Computed values

| formula | space group | system | functional | remark | result | measured |
|---|---|---|---|---|---|---|
| SrPtH4 | Immm, #71 | shear strain of +1.12% between the [001] and [100] directions | revTPSS | - | me* 0.28 m0 | - |
| Hg2ZnSSe2 | Cmc2_1, #36 | - | Stillinger-Weber (force field) | - | K0 64 GPa | - |
| Co3Ga2Sn2 | R-3m, #166 | - | r2SCAN | - | volume 14.7 Å³ per atom | - |
| Fe6GaGe2 | P-62m, #189 | - | rMGGAC | - | net magnetic moment μ 1.62 μB/atom | - |
| molybdenum monophosphide | P6_3/mmc, #194 | - | r2SCAN | - | lowest zone-center optical phonon frequency (negative if imaginary) 169.1 cm⁻¹ | - |
| V2CoGa | Immm | +3.38% shear strain between [001] and [010] | r2SCAN | - | DOS within ~0.2 eV of EF 0.914 states/eV per atom; mean Fermi velocity ⟨vF⟩ 2.549 10⁵ m/s; strain energy 4.176 meV atom⁻¹; shearing stress 3.200 GPa | - |
| La2NiAlO6 | R-3 | - | LDA | - | net magnetic moment μ 0.10 μB/atom | - |
| ordered Al2.5Ga0.5P0.5Sb1.5Bi | Cm, #8 | - | r2SCAN | - | me* 0.07 m0 | - |
| zinc telluride | P6_3mc, #186 | biaxially strained by -1% in the (0001) plane | r2SCAN | - | volume 28.1 Å³ per atom | unstrained ZnTe (F-43m): volume 28.08 Å³/atom (diffraction) |
| C3H3BrN2O3 | P21/m | +1% biaxial strain in the (100) plane | r²SCAN+D3(BJ) | - | strain energy 0.201 meV atom⁻¹; half-trace of the in-plane stress tensor (compression negative) 0.288 GPa | - |
| strontium pyrotantalate | Cmc2_1, #36 | uniaxial strain ε = -0.75% along [010] | r2SCAN | - | volume 14.0 Å³ per atom | unstrained Sr2Ta2O7 (Cmc21): volume 13.84 Å³/atom (diffraction) |
| Rh5Al3 | Cmmm, #65 | biaxially strained by +1% in the (010) plane | PBEsol | - | volume 13.5 Å³ per atom | - |
| CsCl-type VRu | - | P4/mmm symmetry prior to optimization | r2SCAN | - | DOS within ~0.2 eV of EF 1.568 states/eV per atom; mean Fermi velocity ⟨vF⟩ 3.179 10⁵ m/s; isotropic shear modulus μ (Hill approximation) 86.80 GPa; Young's modulus (Voigt–Reuss–Hill average) 235.4 GPa; elastic constant C11 361.9 GPa; elastic constant C12 228.3 GPa | - |
| Al3NbMo4 | P4/mmm, #123 | (100) plane strained biaxially by -1.5%, remaining dimensions unchanged | PBEsol | - | DOS within ~0.2 eV of EF 0.618 states/eV per atom; strain energy 11.00 meV atom⁻¹; half-trace of the in-plane stress tensor (compression negative) -7.512 GPa | - |
| Al2Co5Ni | I4/mmm, #139 | - | LDA | - | net magnetic moment μ 0.73 μB/atom | - |
| V3Zn2 | I4/mmm, #139 | - | PET-MAD-S 1.6 (machine-learned potential) | without LO-TO splitting | maximum zone-center phonon frequency (no LO-TO splitting) 276 cm⁻¹ | - |
| Ba2SnO2Te2 | P2_1/m, #11 | - | HSEsol | - | strong-absorption onset (α = 10 μm⁻¹) 3.156 eV; reflectivity at 589 nm 16.76 %; index of refraction n for 589 nm light 2.386; absorption index k at 589 nm 0.006; index of refraction n for 193 nm light 1.686; absorption index k at 193 nm 1.602 | - |
| HgClI | P2_1/m, #11 | - | LDA | doubtful: it includes the strain energy of another functional's geometry | E_f -0.70 eV per atom | - |
| ScZrCoZn | P4mm, #99 | - | r2SCAN | - | DOS within ~0.2 eV of EF 0.608 states/eV per atom; mean Fermi velocity ⟨vF⟩ 3.082 10⁵ m/s; spin polarization around the Fermi energy 1.58 %; largest local magnetic moment (spin contribution) 1.472 Bohr magnetons | - |
| C3I3N3 | R-3c | at 1.5 GPa | TASK | - | theoretical band gap 3.23 eV | - |
| Ti2CrCoPt2Al2 | Pmmm, #47 | - | AM05 | - | net magnetic moment μ 0.06 μB/atom | - |
| Ba2OTe | P4/nmm, #129 | biaxially strained by -3% in the (001) plane | MACE-MPA-0+D3(BJ) (machine-learned potential) | - | strain energy 19.60 meV atom⁻¹; half-trace of the in-plane stress tensor (compression negative) -3.465 GPa | - |
| HfRuGe | P-62m, #189 | - | HSEsol | - | theoretical band gap 0.00 eV | - |
| C5H5NS3 | P-1, #2 | - | PET-OMat-S+D3(BJ) (machine-learned potential) | - | volume 12.6 Å³ per atom | - |